Q: What does DFT-r2SCAN give for diamond (C)?
A: The calculated bandgap energy is 4.33 eV.
Measurements on C (Fd-3m) find a band gap of 5.5 eV (diamond).